1. Ba2ZrHfO6 (P4/mmm), at 10 GPa: DFT (PBE) lattice parameter a 4.139 Å, lattice constant c 8.279 Å, mass per unit volume 7.498 g/cm3, ⟨dNN⟩ 2.236 Å, average of the 6 shortest interatomic distances from the Hf site 2.065 Å
2. GePbCSn (P3m1): rev-vdW-DF2 lattice parameter a 3.633 Å, lattice constant c 16.15 Å, mass per unit volume 7.387 g/cm3, ⟨dNN⟩ 2.458 Å, smallest first-neighbour distance of carbon 2.155 Å, longest center-to-vertex distance in the C coordination polyhedron 2.284 Å
3. RbAg7Fe2O6 (C2/m): PBE+U lattice parameter a 10.68 Å, length of lattice vector b 4.368 Å, lattice constant c 11.46 Å, angle between the a and c axes of the conventional cell 96.60 deg
4. CoNi3Si8 (C2/m), +0.5% [010] uniaxial strain: DFT (PBEsol) lattice parameter a 12.55 Å, length of lattice vector b 3.811 Å, lattice constant c 6.530 Å, mass per unit volume 4.969 g/cm3, ⟨dNN⟩ 2.301 Å, smallest first-neighbour distance of silicon 2.287 Å
5. Y3NiSi2 (Pnma): DFT (PBE) lattice parameter a 11.26 Å, length of lattice vector b 4.113 Å, lattice constant c 11.30 Å
6. Pb2SiN2Cl2 (C2/m), under 2 GPa: DFT (PBE) lattice parameter a 11.24 Å, length of lattice vector b 3.784 Å, lattice constant c 6.985 Å, mass per unit volume 6.146 g/cm3, ⟨dNN⟩ 2.175 Å, average of the 3 shortest interatomic distances from the Pb site 2.421 Å
7. AgCu5Sn2 (Pm), (010) in-plane biaxial strain of +1%: DFT (PBEsol) lattice parameter a 4.918 Å, length of lattice vector b 4.299 Å, lattice constant c 5.588 Å, mass per unit volume 9.319 g/cm3, ⟨dNN⟩ 2.641 Å, smallest first-neighbour distance of silver 2.671 Å
8. NiC3N4 (I-42m), under 4 GPa: DFT (PBE) lattice parameter a 3.787 Å, lattice constant c 7.176 Å, mass per unit volume 4.865 g/cm3, ⟨dNN⟩ 1.560 Å, average of the 4 shortest interatomic distances from the N site 1.622 Å
9. YScO3 (P63/mmc): DFT (PBE) lattice parameter a 3.576 Å, lattice constant c 12.36 Å, mass per unit volume 4.412 g/cm3, ⟨dNN⟩ 2.114 Å, smallest first-neighbour distance of oxygen 2.065 Å, longest center-to-vertex distance in the O coordination polyhedron 2.303 Å [experiment: YScO3 (perovskite, Pnma): density = 4.931 g/cm³ (from unit-cell volume)]
10. In6Se7 (P21/m): DFT (PBEsol) lattice parameter a 9.382 Å, length of lattice vector b 4.060 Å, lattice constant c 17.43 Å, mass per unit volume 6.316 g/cm3, ⟨dNN⟩ 2.717 Å, angle between the a and c axes of the conventional cell 100.5 deg [experiment: a = 9.433 Å (on the paper's own axes)]
11. FeCoPtNi (Pmmm): DFT (PBEsol) lattice parameter a 3.591 Å, length of lattice vector b 3.615 Å, lattice constant c 3.695 Å, mass per unit volume 12.76 g/cm3, ⟨dNN⟩ 2.548 Å, smallest first-neighbour distance of iron 2.548 Å
12. W3MoS8 (P-6m2), -4.5% biaxial strain in the (0001) plane: PBE+D3(BJ) lattice parameter a 3.010 Å, lattice constant c 24.61 Å, mass per unit volume 7.771 g/cm3, ⟨dNN⟩ 2.380 Å, smallest first-neighbour distance of molybdenum 2.372 Å, longest center-to-vertex distance in the Mo coordination polyhedron 2.372 Å
13. Sn2SSe, 2D form: DFT (PBE) lattice parameter a 4.137 Å, length of lattice vector b 4.468 Å, ⟨dNN⟩ 2.677 Å, thickness between the outermost atoms 8.485 Å, smallest first-neighbour distance of sulfur 2.613 Å, longest center-to-vertex distance in the S coordination polyhedron 2.713 Å
14. In3GaP2As2 (Cm), (001) in-plane biaxial strain of -1%: DFT (PBE) lattice parameter a 13.88 Å, length of lattice vector b 4.168 Å, lattice constant c 7.353 Å, mass per unit volume 4.956 g/cm3, ⟨dNN⟩ 2.523 Å, smallest first-neighbour distance of gallium 2.438 Å
15. TiMo3N4 (P2/m), (100) in-plane biaxial strain of -1.6%: DFT (r2SCAN) lattice parameter a 4.994 Å, length of lattice vector b 2.813 Å, lattice constant c 5.532 Å, mass per unit volume 8.371 g/cm3, ⟨dNN⟩ 2.133 Å, smallest first-neighbour distance of nitrogen 2.114 Å
16. AgCuN (P63/mmc), started as P63/mmc: DFT (PBEsol) lattice parameter a 3.241 Å, lattice constant c 8.235 Å, mass per unit volume 8.218 g/cm3, ⟨dNN⟩ 2.175 Å, closest interatomic contact involving silver 2.782 Å